First-principles data

* 4H-metallic silver: PBE lattice constant a 2.919 Å, lattice constant c 9.669 Å, density 10.04 g/cm³, mean distance to the nearest neighbour 2.919 Å, shortest distance from Ag to its first shell of neighbours 2.919 Å, longest distance from Ag to its first shell of neighbours 2.947 Å [observed: a = 2.886, c = 10 Å (diffraction); Ag (phase not stated): density = 10.5 g/cm³ (293 K, cubic)]
* Ga₂LaNi in Cmmm: PBEsol lattice constant a 4.204 Å, lattice constant b 17.44 Å, lattice constant c 4.183 Å, density 7.302 g/cm³, mean distance to the nearest neighbour 2.606 Å, shortest distance from La to its first shell of neighbours 3.195 Å
* cubic lead(II) titanate in Pm-3m, under 16 GPa pressure: PBE lattice constant a 3.866 Å, density 8.712 g/cm³, mean distance to the nearest neighbour 2.093 Å, shortest distance from Pb to its first shell of neighbours 2.733 Å, longest distance from Pb to its first shell of neighbours 2.733 Å, change in volume -7.492 % [observed: PbTiO3 (P4mm) at ambient pressure: density = 7.9 g/cm³ (single crystal); PbTiO3 (cubic perovskite, Pm-3m) at ambient pressure: a = 3.96 Å]
* AsLaP₂ in C2/m, biaxial ε∥ = +1.5%, (010) plane: PBEsol lattice constant a 9.217 Å, lattice constant b 7.201 Å, lattice constant c 5.465 Å, density 5.463 g/cm³, mean distance to the nearest neighbour 2.504 Å, shortest distance from P to its first shell of neighbours 2.292 Å
* CoGe₂O₈Y₂ in P1: PBE+U lattice constant a 5.157 Å, lattice constant b 8.043 Å, lattice constant c 8.979 Å
* CdCr₃O₇ in R-3: PBE+U lattice constant a 7.790 Å, lattice constant c 15.93 Å
* cubic K3Sb in Fm-3m: PBEsol lattice constant a 8.370 Å, density 2.708 g/cm³, mean distance to the nearest neighbour 3.624 Å, shortest distance from Sb to its first shell of neighbours 3.624 Å, longest distance from Sb to its first shell of neighbours 3.624 Å [observed: a = 8.49 Å, density = 2.59 g/cm³ (cubic, BiF3 type, X-ray density)]
* Ba₂Hf₂O₅S in I4/mmm, -1.5% strain applied along the [110] axis: PBE lattice constant a 5.925 Å, lattice constant c 9.289 Å, density 7.575 g/cm³, mean distance to the nearest neighbour 2.315 Å, shortest distance from O to its first shell of neighbours 2.082 Å, longest distance from O to its first shell of neighbours 2.135 Å
* eskolaite (chromium sesquioxide): LDA lattice constant a 4.710 Å, lattice constant c 13.83 Å, density 5.697 g/cm³, mean distance to the nearest neighbour 1.908 Å [observed: a = 4.958 Å (corundum, 298 K), density = 5.21 g/cm³ (specific gravity)]
* Al₂C₄TaTi₅ in P3m1: r2SCAN lattice constant a 3.082 Å, lattice constant c 18.63 Å, density 5.661 g/cm³, mean distance to the nearest neighbour 2.241 Å, shortest distance from Al to its first shell of neighbours 2.871 Å, longest distance from Al to its first shell of neighbours 3.082 Å
* GePdPtSi in Pmn2₁, +2% strain applied along the [001] axis: PBEsol lattice constant a 3.534 Å, lattice constant b 5.675 Å, lattice constant c 6.170 Å, density 10.79 g/cm³, mean distance to the nearest neighbour 2.450 Å, shortest distance from Pd to its first shell of neighbours 2.480 Å
* Cu₂In₃Sn in Amm2, under 4.5 GPa pressure: r2SCAN lattice constant a 4.355 Å, lattice constant b 3.200 Å, lattice constant c 16.84 Å, density 8.354 g/cm³, mean distance to the nearest neighbour 2.777 Å, shortest distance from Sn to its first shell of neighbours 2.876 Å
* NaLi2F3 in P2/m, -0.5% biaxial strain in the (010) plane: PBEsol lattice constant a 5.191 Å, lattice constant b 3.010 Å, lattice constant c 7.343 Å, density 2.717 g/cm³, mean distance to the nearest neighbour 2.080 Å, shortest distance from Na to its first shell of neighbours 2.152 Å
* N₂NbTa in P-6m2, biaxial ε∥ = -2%, (0001) plane: PBE lattice constant a 2.913 Å, lattice constant c 5.651 Å, density 12.07 g/cm³, mean distance to the nearest neighbour 2.196 Å, shortest distance from Ta to its first shell of neighbours 2.196 Å, longest distance from Ta to its first shell of neighbours 2.196 Å
* Ag₃Cu₃Sn₂ in Pm, biaxial ε∥ = +1%, (100) plane: PBE lattice constant a 5.123 Å, lattice constant b 4.644 Å, lattice constant c 5.786 Å, density 9.070 g/cm³, mean distance to the nearest neighbour 2.798 Å, shortest distance from Sn to its first shell of neighbours 2.794 Å
* platinum in Fm-3m: PBEsol lattice constant a 3.916 Å, density 21.57 g/cm³, mean distance to the nearest neighbour 2.769 Å, shortest distance from Pt to its first shell of neighbours 2.769 Å, longest distance from Pt to its first shell of neighbours 2.769 Å [observed: a = 3.91 Å (fcc, X-ray diffraction), density = 21.45 g/cm³ (native platinum)]
* LiNaO₂V in Cm, +1.5% strain applied along the [010] axis: PBE lattice constant a 5.162 Å, lattice constant b 3.001 Å, lattice constant c 8.157 Å, density 2.966 g/cm³, mean distance to the nearest neighbour 2.076 Å, shortest distance from Li to its first shell of neighbours 1.974 Å
* Al₆AsP₂Sb₃ in Cm, +0.8% strain applied along the [001] axis: PBE lattice constant a 7.223 Å, lattice constant b 12.47 Å, lattice constant c 7.307 Å, density 3.558 g/cm³, mean distance to the nearest neighbour 2.488 Å, shortest distance from P to its first shell of neighbours 2.404 Å
* InGaN2 in Cm, -3% uniaxial strain along [001]: PBEsol lattice constant a 12.31 Å, lattice constant b 3.386 Å, lattice constant c 5.665 Å, density 6.705 g/cm³, mean distance to the nearest neighbour 1.991 Å, shortest distance from In to its first shell of neighbours 2.100 Å
* Si6CGe5 in P3m1, at 4 GPa: PBE lattice constant a 3.785 Å, lattice constant c 18.63 Å, density 3.904 g/cm³, mean distance to the nearest neighbour 2.265 Å, shortest distance from Si to its first shell of neighbours 1.896 Å, longest distance from Si to its first shell of neighbours 2.385 Å
* SnMoO5 in Amm2, at 15 GPa: PBEsol lattice constant a 3.725 Å, lattice constant b 3.701 Å, lattice constant c 13.09 Å, density 5.421 g/cm³, mean distance to the nearest neighbour 1.857 Å, shortest distance from Sn to its first shell of neighbours 1.903 Å
* Ga₇HoNi₃ in R-3c: PBE lattice constant a 7.677 Å, lattice constant c 20.39 Å
* Pb₅S₄Se in I4/mmm, under 4.5 GPa pressure: LDA lattice constant a 4.080 Å, lattice constant c 28.84 Å, density 8.599 g/cm³, mean distance to the nearest neighbour 2.862 Å, shortest distance from Pb to its first shell of neighbours 2.848 Å, longest distance from Pb to its first shell of neighbours 2.949 Å
* Al₄As₃Sb in P-43m: PBE lattice constant a 5.858 Å, density 3.754 g/cm³, mean distance to the nearest neighbour 2.523 Å, shortest distance from As to its first shell of neighbours 2.508 Å, longest distance from As to its first shell of neighbours 2.508 Å